First-principles data

When GeSi2 (space group Imma) (at 4 GPa) is calculated with DFT-r2SCAN, the computed bandgap energy is 0.59 eV.
We ran GW (G0W0@PBEsol) on HPbSI (space group C2/m) and found that its computed bandgap energy is 2.56 eV.
When Pb3P4 (space group P-43m) is calculated with DFT-r2SCAN, the computed minimum direct energy gap is 0.248 eV.
When InMg2Rh3 (space group P4/mmm) is calculated with DFT-PBEsol, the elastic modulus C33 is 216.6 GPa, the elastic modulus C44 is 86.84 GPa, the Drude ħω_p (rms average over x, y and z) is 5.763 eV, the ħω_p,ab is 5.974 eV, the intraband plasma energy for polarisation parallel to the c axis is 5.315 eV and the orientation-averaged ρλ product is 10.52 10⁻¹⁶ Ω m².
We ran r²SCAN+rVV10+SOC on GeF4 (space group I-43m) (2 GPa) and found that its volume per atom is 13.3 Å³ per atom. In experiments on GeF4 (I-43m) at ambient pressure, the volume is 16.50 Å³/atom (diffraction).
We ran DFT-HSE06 on CsNaMg2As2 (space group P4mm) (remark: without LO-TO splitting) and found that its highest optical phonon frequency at Γ is 303 cm⁻¹.
When GaIn2N2As (space group P3m1) ([1-100], [11-20] shear strain component = +3%) is calculated with DFT-PBEsol (remark: without LO-TO splitting), the highest optical phonon frequency at Γ is 582 cm⁻¹.
When AlGaBSb3 (space group Cm) is calculated with DFT-PBEsol, the DOS within ~0.4 eV of E_F is 0.068 states/eV per atom and the largest normal-mode wavenumber at the simulation cell's Brillouin-zone center is 537.5 cm⁻¹.